First-principles data

At the DFT-PBEsol level, a neutral Bi vacancy (VBi) in Ga2BiSe4 [P4/nnc] (28 atoms per supercell) (remark: doubtful: the moment doesn't fit the electron count, so bands are partly filled on this k-mesh) shows a theoretical maximum gap around the Fermi energy of 1.009 eV and a theoretical energy of the lowest unoccupied state relative to the highest occupied state of 0.000 eV. According to DFT-PBE, neutral Te on the Ga site (TeGa) in a sheet of GaTe (gallium telluride) (36 atoms per supercell) has a theoretical maximum gap around the Fermi energy of 0.464 eV and a theoretical energy of the lowest unoccupied state relative to the highest occupied state of 0.000 eV. According to DFT (LDA), Cl on the S site (ClS) in a sheet of MoS2 (molybdenum disulfide) (Cl doping level: 7.14%) (remark: doubtful: the moment doesn't fit the electron count, so bands are partly filled on this k-mesh) has a theoretical maximum gap around the Fermi energy of 1.380 eV and a theoretical energy of the lowest unoccupied state relative to the highest occupied state of 0.000 eV. According to DFT-HSE06, zinc blende magnesium selenide [F-43m] has a theoretical maximum gap around the Fermi energy of 3.653 eV and a theoretical energy of the lowest unoccupied state relative to the highest occupied state of 3.653 eV. Measurements on MgSe (F-43m) find a band gap of 4.05 eV (zinc blende, 300 K). At the HSE03 level, a neutral Si vacancy in Zn2SiO4 [I-42d] (28-atom cell) (remark: doubtful) shows a theoretical maximum gap around the Fermi energy of 2.387 eV. Measurements on undoped Zn2SiO4 (willemite, R-3) find a band gap of 5.4 eV. At the DFT-PBE level, ilmenite-type MnNiO3 shows a theoretical maximum gap around the Fermi energy of 0.861 eV and a theoretical energy of the lowest unoccupied state relative to the highest occupied state of 0.861 eV. Experiment gives MnNiO3 (rhombohedral, R-3) a band gap of 2.2 eV (nanostructure, UV-visible absorption). According to DFT-PBEsol, Ca4Te3Se [Pm-3m] has a theoretical maximum gap around the Fermi energy of 1.417 eV and a theoretical energy of the lowest unoccupied state relative to the highest occupied state of 1.417 eV. According to PBE0+D3(BJ), Ti on the vanadium site (Ti_V) in Na3VO4 (sodium orthovanadate) [I-42m] (1/4 substitution) has a theoretical maximum gap around the Fermi energy of 4.437 eV, a theoretical energy of the lowest unoccupied state relative to the highest occupied state of 1.652 eV, a total magnetization of the cell of 1 μB and a largest local magnetic moment (spin contribution) of 0.243 μB. According to HSE06@PBE, a neutral O vacancy (VO) (site 2 of 2) in RbLaAu4O8 [I-4] (28 atoms per supercell) has a theoretical maximum gap around the Fermi energy of 2.229 eV and a theoretical energy of the lowest unoccupied state relative to the highest occupied state of 2.229 eV. At the PBE0 level, N on the O site (NO) (next to 1 Ti and 1 Zr) in Ba2ZrTiO6 [P4mm] (N doping level: 16.7%) (remark: doubtful) shows a theoretical maximum gap around the Fermi energy of 1.917 eV. As measured, undoped Ba2ZrTiO6 (alloy, Pm-3m) has a band gap of 3.3 eV (diffuse reflectance). At the B3LYP level, a neutral O vacancy (VO) (site 3 of 3) in Ta2O5 (tantalum pentoxide) [Pbam] (28 atoms per supercell) shows a theoretical maximum gap around the Fermi energy of 2.511 eV and a theoretical energy of the lowest unoccupied state relative to the highest occupied state of 2.414 eV. Experiment gives undoped Ta2O5 (phase not stated) a band gap of 4.2 eV (300 K). According to DFT-r2SCAN, HfZrS4 [P-3m1] has a theoretical maximum gap around the Fermi energy of 0.991 eV and a theoretical energy of the lowest unoccupied state relative to the highest occupied state of 0.991 eV.